First-principles data

According to PBEsol, NiPtFeMn (Pmmm, No. 47) ((010) biaxial strain, ε = +3%) (remark: not the ground state) has a net magnetization of 1.42 μB per atom.

At the PBE+U level, Ti4Mn2O9F2 (C2/m, No. 12) shows a net magnetization of 0.00 μB per atom.

According to LDA, Mn4SeTe3 (P4mm, No. 99) ((001)-plane biaxial strain: +1%, cell clamped out of plane) has a net magnetization of 0.00 μB per atom.

According to LDA, Ge2VSbTe5 (P3m1, No. 156) has a net magnetization of 0.23 μB per atom.

At the PBE level, AuNi2Ir (Pmmm, No. 47) (at 1.5 GPa) (remark: doubtful) shows a net magnetization of 0.22 μB per atom.

According to LDA, TiFeO3 (R3c) (+0.75% biaxial strain in the (0001) plane) has a net magnetization of 0.80 μB per atom.

At the PBE level, FeNi3 (R-3m, No. 166) ((0001) biaxial strain, ε = +2%) shows a net magnetization of 1.10 μB per atom. Experiment gives unstrained FeNi3 (Cu3Au type, Pm-3m) a saturation moment per atom of 1.2 μB (ordered, approximate).

At the LDA level, FeTiSr2O6 (Fm-3m, No. 225) (at the lattice parameters of Sr2HfFeO6) shows a net magnetization of 0.35 μB per atom.

At the PBE level, MnFe2Ni9 (P4/mmm) shows a net magnetization of 1.21 μB per atom.

At the PBEsol level, Mn2FeNi3 (Pmmm) (-3% uniaxial strain along [100]) shows a net magnetization of 0.95 μB per atom.

At the RPBE level, TiFe3Co2 (Cmmm) (remark: doubtful) shows a net magnetization of 1.57 μB per atom.

According to PBEsol, antiperovskite RhFe3N has a net magnetization of 1.67 μB per atom. Measurements on RhFe3N (Pm-3m) find a saturation moment per atom of 1.66 μB (powder, saturation magnetisation).